First-principles data

Calculations on BaAgBr$_6$ (C2/m, monoclinic) with PET-MAD-S 1.6 (machine-learned potential) yield a V/N of 32.1 A^3/atom.

Calculations on SeO2 (P212121) (at 2 GPa) with HSE06+D3 yield a V/N of 13.8 A^3/atom. Experiment gives SeO2 (P42/mbc) at ambient pressure a volume of 14.75 Å³/atom (286 K, diffraction).

Calculations on Na$_2$TeF$_6$ (P$\bar{3}$1m, trigonal) (P$\bar{3}$1m atomic arrangement with 67% mixed pairs) with LDA yield a V/N of 13.5 A^3/atom.

Calculations on bismuth oxyselenide (I4/mmm, tetragonal) with MS0 yield a V/N of 18.6 A^3/atom. When Bi2O2Se (I4/mmm) is measured, the volume is 18.49 Å³/atom (diffraction).

Calculations on Ba$_2$SrTi$_3$O$_9$ (Amm2, orthorhombic) with MACE-MPA-0 (machine-learned potential) yield a V/N of 13.1 A^3/atom.

Calculations on Pb$_2$Sn$_2$MgS$_5$ (R3m, rhombohedral) (external pressure of 2 GPa) with r2SCAN yield a V/N of 23.3 A^3/atom.

Calculations on Au4CuGa (Cmmm) with PBEsol yield a V/N of 15.7 A^3/atom.

With r2SCAN, we obtain for InGaTe$_3$ (P6$_1$, hexagonal) a V/N of 34.5 A^3/atom.

With r2SCAN, we obtain for YCo2Ge2 (I4/mmm) a V/N of 15.5 A^3/atom.

Calculations on Sr$_2$VInAl$_2$S$_8$ (P$\bar{4}$2m, tetragonal) with PBEsol yield a V/N of 23.8 A^3/atom.

With Hartree-Fock+SOC, we obtain for TaP (I41md) (+2% uniaxial strain along [001]) a V/N of 16.6 A^3/atom.

With PBEsol, we obtain for Ca$_2$ZrTiO$_6$ (P4/mmm, tetragonal) a V/N of 12.6 A^3/atom.

Calculations on ordered CdS$_{0.75}$Se$_{0.25}$ (Pmn2$_1$, orthorhombic) with HSE06 yield a V/N of 26.4 A^3/atom.

With HSE06, we obtain for rock-salt indium(III) phosphide a V/N of 20.5 A^3/atom. Measurements on InP (F-43m) find a volume of 25.27 Å³/atom (diffraction).

With SevenNet-l3i5 (machine-learned potential), we obtain for Ti$_5$Co$_4$Ag (P4/mmm, tetragonal) a V/N of 14.0 A^3/atom.

Calculations on chrome carbide (Cmcm, orthorhombic) ((001) plane strained biaxially by +1%) with r2SCAN yield a V/N of 8.9 A^3/atom. In the lab, unstrained Cr3C2 (Pnma) shows a volume of 8.98 Å³/atom (diffraction).

Calculations on CaMgHg$_2$Zn$_3$S$_7$ (Cm, monoclinic) (external pressure of 2 GPa) with PET-MAD-S 1.6 (machine-learned potential) yield a V/N of 22.5 A^3/atom.

With optB88-vdW, we obtain for Mo$_6$RhPd (Pm$\bar{3}$, cubic) a V/N of 15.5 A^3/atom.

Calculations on Sc$_3$Fe$_2$RuSi$_3$ (Amm2, orthorhombic) ((001) plane strained biaxially by -3.6%) with PBEsol yield a V/N of 13.8 A^3/atom.

Calculations on AuGaCl$_4$ (I$\bar{4}$, tetragonal) with WC yield a V/N of 26.8 A^3/atom.

Calculations on fcc iridium (Fm$\bar{3}$m, cubic) ((110) plane strained biaxially by +3%) with rMS-RPBEl yield a V/N of 14.6 A^3/atom. Measurements on unstrained Ir (Fm-3m) find a volume of 14.15 Å³/atom (diffraction).

Calculations on nickel carbide (P6$_3$22, hexagonal) ((10$\bar{1}$0) plane strained biaxially by +0.75%) with r2SCAN yield a V/N of 9.6 A^3/atom.

With r2SCAN, we obtain for Ca2Pd3AgIn4 (P-4m2) a V/N of 22.6 A^3/atom.

Calculations on Mo2CrNiN (P4/mmm) with MACE-MPA-0 (machine-learned potential) yield a V/N of 12.5 A^3/atom.

Calculations on K2Li2TiSe4 (C222) with r2SCAN yield a V/N of 27.2 A^3/atom.

With PBEsol, we obtain for ZrMnIr (Imma, orthorhombic) ((001) plane strained biaxially by +0.75%) a V/N of 15.6 A^3/atom.

With PET-OMat-S+D3(BJ) (machine-learned potential), we obtain for paraelectric thiourea (CH$_4$N$_2$S) a V/N of 10.3 A^3/atom. Experimentally, CH4N2S (Pnma) has a volume of 11.27 Å³/atom (diffraction).

Calculations on LaW2SiGeC (P4mm) with HSE06 yield a V/N of 16.5 A^3/atom.

With PET-OMat-S (machine-learned potential), we obtain for Fe$_2$PtAl$_3$ (P4/mmm, tetragonal) (under uniaxial strain of -2% in the [100] direction) a V/N of 12.6 A^3/atom.

With r2SCAN, we obtain for La4Ta2O11 (P-1) a V/N of 14.5 A^3/atom.

With r²SCAN+D3(BJ), we obtain for C14H12N2O4 (P-1) (at 1.5 GPa) (remark: doubtful: the cell's symmetry or starting geometry may have kept it from a lower structure) a V/N of 8.4 A^3/atom. Experiment gives C14H12N2O4 (P-1) at ambient pressure a volume of 9.71 Å³/atom (173 K, diffraction).

Calculations on CaCuAs (P$\bar{6}$m2, hexagonal) with r2SCAN yield a V/N of 20.2 A^3/atom.